DFT results

Q: What does BLYP give for Sr$_2$ZnO$_2$Cl$_2$ (I4/mmm)?
A: The hole conductivity effective mass (directional harmonic mean) is 0.761 m_e, the arithmetic mean of the Voigt and Reuss shear moduli is 26.77 GPa, the isotropic Young's modulus in the Voigt–Reuss–Hill (VRH) scheme is 67.02 GPa, the C$_{11}$ is 104.8 GPa and the C$_{12}$ is 66.40 GPa.

Q: What does PBEsol+SOC give for C15 YbCo$_2$ ((001) plane strained biaxially by +3%, remaining dimensions unchanged) (remark: 4f moments left out)?
A: The electronic density of states near the Fermi level (within about 0.2 eV) is 1.329 states/eV per atom, the maximum spin magnetic moment on a single atom is 1.433 μ_B and the maximum absolute m$_{orb}$ over all atomic sites is 0.116 μ_B.

Q: What does r²SCAN give for ordered K$_{0.5}$Na$_{0.5}$CN (Pmc2$_1$)?
A: The maximum zone-centre phonon frequency ω$_{max}$ of the modelled cell is 2159 cm-1.

Q: What does PBEsol give for La$_6$SnPbO$_4$ (Cmmm)?
A: The atomic volume is 23 Å^3/atom.

Task: estimate the GFN1-xTB (tight binding) result for ordered Sn$_{0.125}$Si$_{0.875}$ (P3m1) (remark: doubtful: so small a gap may close between the k-points).
Answer: computed energy gap 0.0 eV

Q: What does MS1 give for SrLaAuS$_3$ (Cmcm) (with the lattice vectors of SrYAuS$_3$)?
A: The computed energy gap is 1.9 eV.

Task: estimate the HSE06 result for PdInSb (P4/nmm) (remark: doubtful: it includes the strain energy of another functional's geometry).
Answer: heat of formation -0.4 eV per atom

Task: estimate the r²SCAN result for La4NiAl3 (Pmm2).
Answer: heat of formation -0.4 eV per atom

Task: estimate the r²SCAN result for OsAs$_4$ (C222$_1$).
Answer: atomic volume 19 Å^3/atom

Task: estimate the r2SCAN+rVV10 result for PtMn (P4/mmm) (-1.6% uniaxial strain along [001]).
Answer: computed energy gap 0.0 eV
In the lab, unstrained PtMn (P4/mmm) shows a band gap of 0 eV (metallic, no gap).

Q: What does HSE06 give for Pb$_2$SiGe$_2$C (P3m1)?
A: The bulk elastic modulus is 63 GPa.

Q: What does HSE06 give for ordered Mg$_{0.5}$Hg$_{0.5}$Se (P-4m2) ((001) in-plane biaxial strain of +1.2%)?
A: The lowest Γ-point phonon frequency excluding acoustic modes (imaginary reported as negative) is 44.96 cm-1.